First-principles data

* Ru3Rh (P63/mmc): DFT-PBEsol volume 13.4 Å³/atom
* ErH2(BH4) (P-3): r²SCAN+rVV10 volume 8.2 Å³/atom
* Mg2FeReO6 (No. 146): r²SCAN+U volume 10.4 Å³/atom
* NaThFe4Si4 (P4/mmm): DFT (r2SCAN) volume 16.0 Å³/atom
* KPbP (No. 156), ISPIN = 1: r²SCAN+rVV10 volume 30.8 Å³/atom
* Fe2AlB2 (I41/amd): DFT (r2SCAN) volume 9.1 Å³/atom; vs measured: Fe2AlB2 (Cmmm): volume = 9.28 Å³/atom (diffraction)
* La2Rh3C2 (No. 1): DFT (r2SCAN) volume 16.8 Å³/atom
* SrZnSnSe4 (No. 43): DFT (r2SCAN) volume 28.4 Å³/atom
* ordered Sc0.2In0.8N (No. 6): DFT (r2SCAN) volume 14.7 Å³/atom
* Y2CuO4 (No. 14): hybrid DFT (HSE06) volume 12.5 Å³/atom
* GaGeBi2 (No. 194): r²SCAN+rVV10 volume 27.5 Å³/atom
* BePtSe3 (No. 6): r²SCAN+rVV10 volume 22.5 Å³/atom
* Fe4ZnAl5 (P4/m): DFT (r2SCAN) volume 12.8 Å³/atom
* ZnNiRhO4 (No. 74): r²SCAN+U volume 10.6 Å³/atom
* FeIr3 (No. 194): DFT (r2SCAN) volume 13.8 Å³/atom
* Ru2VO4F2 (Cmmm): r²SCAN+U volume 10.9 Å³/atom